Simulation summary

Formula, Space group, Case, Method, Mean atomic volume [Å³ per atom], expt.
monoclinic CaBiTaO₅, P2₁/c, -, r2SCANh, 13, -
tetragonal Rh₅Pt₄, I4/mmm, -, r²SCAN, 14, -
orthorhombic Cs₂S₅, P2₁2₁2₁, -, r2SCAN+rVV10, 31, volume = 31.99 Å³/atom (diffraction)
orthorhombic FeNiAl₅, Amm2, -, r²SCAN, 14, -
SrC2O2N2, Cc, -, r²SCAN, 12, -
CsCl-type TiCo, -, spin polarization neglected, r²SCAN, 13, -
orthorhombic LiLa₄CuO₈, Cmmm, -, HSE06, 13, volume = 12.96 Å³/atom (diffraction)
monoclinic NaCaYMoO₆, P2₁, spin polarization neglected, r²SCAN, 13, -